Computed values

cubic Pt3Zn (space group Pm-3m, #221), same cell size and shape as Pt3Sn by PBE → calculated band gap 0.00 eV
trigonal ordered Cd0.5Zn0.5S0.5Se0.5 (space group P3m1, #156), at p = 6 GPa by PBEsol → calculated band gap 0.70 eV; vs measured: Cd0.5Zn0.5S0.5Se0.5 (wurtzite, P63mc): band gap 2.45 eV (film, 300 K, optical transmission)
tetragonal ordered PbHf0.5Ti0.5O3 (space group P4mm, #99), under biaxial strain of -2% in the (001) plane by PBEsol → calculated band gap 2.41 eV
rhombohedral LiSr3SbO6 (space group R-3c, #167) by revPBE → calculated band gap 3.08 eV